DFT results

Fe2P-type Pd₂Si, compare: elements
functional: LDA
V0 (LDA): 13.56 Å^3/atom
E_form calculated within the LDA: -0.771 eV per atom
measured: volume = 13.94 Å³/atom (diffraction), formation enthalpy = -240.2 kJ/mol

Ca₂CdSb₂ (Pnma, #62)
functional: PBE
density: 4.79 g/cm³
energy above the lowest-energy combination of other phases: -49 meV/atom
E_coh: 2.79 eV per atom

double perovskite Ba₂MnWO₆, species: CO2
functional: r2SCAN+U
energy released on CO₂ uptake: 1.40 eV per molecule
gravimetric CO₂ uptake in the first step: 7.2 %

CuMnO₄ (C2/c, #15)
functional: r2SCAN
density: 3.57 g/cm³
energy above the lowest-energy combination of other phases: 165 meV/atom
E_coh: 4.18 eV per atom
total DOS at the Fermi energy: 0.01 per eV per atom

SrMg₂As₂ (I4/mmm, #139)
functional: HSEsol
E_form: -0.98 eV per atom

Ti3TaO6 (R3)
functional: the learned potential PET-MAD, at its own relaxed structure and not DFT's
mean atomic volume of the MLFF-optimized structure: 10.69 Å^3/atom
MLIP formation energy (MLIP-relaxed structures): -2.951 eV per atom
formation energy with respect to competing phases, with relaxations and energies from the same ML interatomic potential: 108 meV/atom

GdCu (Pm3̄m, #221)
functional: r2SCAN
maximum local magnetic moment: 7.19 Bohr magnetons
saturation magnetic polarisation Js: 0.00 T
spin polarization ratio at the Fermi energy (absolute value): 0.0 %
magnetic energy difference ΔE = E_other − EFM (lowest-energy other order): -52 meV per magnetic atom

Cu₂PO₄ (I4̄2m, #121)
functional: r2SCAN
atomic volume: 11.7 Å^3/atom

K₂Zn(CO₃)₂ (R3̄m, #166)
functional: r2SCAN+rVV10
atomic volume: 11.8 Å^3/atom

Sm₂O₃ (R3̄, #148)
functional: r2SCAN
density: 6.84 g/cm³
energy above the lowest-energy combination of other phases: 113 meV/atom
measured: Sm2O3 (B, monoclinic, C2/m): density = 7.74 g/cm³

ThTe₂ (P3̄m1, #164)
functional: r2SCAN+rVV10
density: 6.74 g/cm³
E_coh: 5.13 eV per atom

CaMgAg (Pnma, #62)
functional: r2SCAN
magnetic moment: 0.00 Bohr magnetons per atom

Eu₂BN₂I (R3̄m, #166)
functional: r2SCAN
E_form: -1.46 eV per atom

LiTm(TeO₃)₂ (R3, #146)
functional: r2SCAN+rVV10
E_form: -2.05 eV per atom

Ba₃MgSi₂O₈ (P3̄m1, #164)
functional: r2SCAN
E_form: -3.22 eV per atom

LiScO (P4/nmm, #129)
functional: vdW-DF3-opt2
E_form: -2.09 eV per atom

SbAsO₄ (P2₁/m, #11)
functional: HSE06
calculated minimum vertical gap between the valence and conduction bands: 4.92 eV
calculated band gap including spin-orbit coupling: 4.64 eV

CuF₆ (R3̄, #148)
functional: r2SCAN
maximum local magnetic moment: 0.16 Bohr magnetons
saturation magnetic polarisation Js: 0.14 T
spin polarization ratio at the Fermi energy (absolute value): 100 %
magnetic energy difference ΔE = E_other − EFM (lowest-energy other order): 22 meV per magnetic atom

BiU₂N₂ (I4/mmm, #139)
functional: r2SCAN
magnetic moment: 0.61 Bohr magnetons per atom

KAsTeO6 (P312)
functional: r2SCAN+rVV10
bulk modulus B: 70 GPa

Mn3Ti2O8 (C2/m)
functional: r2SCAN
magnetic moment: 0.00 Bohr magnetons per atom

KGaI₂ (P4/mmm, #123)
functional: r2SCAN
E_form: -0.98 eV per atom

Sr₂FeRhO₆ (P4/mmm, #123), double counting: fixed, kelvin: 600
functional: PBEsol+DMFT at 600 K with a fixed double counting
relative DMFT spectral weight of the magnetic ions at the poorer gap edge (taken as 0 for no gap or a gap set by a wide band): 0.0 %

LiTaS₂ (R3m, #160)
functional: r2SCAN
bulk modulus B: 90 GPa

Li₂B₂S₅ (Cmcm, #63)
functional: r2SCAN
density: 1.82 g/cm³
energy above the lowest-energy combination of other phases: 7 meV/atom
E_coh: 4.19 eV per atom

RbKSrWO₅ (P4/nmm, #129)
functional: r2SCAN
atomic volume: 16.9 Å^3/atom

TbAuIn (P-62m)
functional: PBE
E_form: -0.76 eV per atom

Cs2CrO3 (Cmcm), double counting: following, kelvin: 600
functional: PBEsol+DMFT at 600 K, paramagnetic
DMFT band gap in the paramagnetic phase: 0.5 eV
DMFT long-time local moment along one axis in the paramagnetic state, maximum over sites: 1.8 Bohr magnetons
max. local √⟨m_z²⟩ (DMFT): 2.19 Bohr magnetons

β-NaFeO₂
functional: r2SCANh
Eg (r2SCANh): 4.09 eV
Eg,dir − Eg (r2SCANh): 0.00 eV

CsAgCd3S4 (R3m)
functional: r2SCAN
density: 4.93 g/cm³
energy above the lowest-energy combination of other phases: 39 meV/atom
E_coh: 2.85 eV per atom

ScNi₄Be (Cmmm, #65)
functional: r2SCAN
modulus of rigidity: 74 GPa
tensile modulus: 193 GPa

U₂OsB₆ (Pbam, #55)
functional: r2SCAN
E_form: -0.55 eV per atom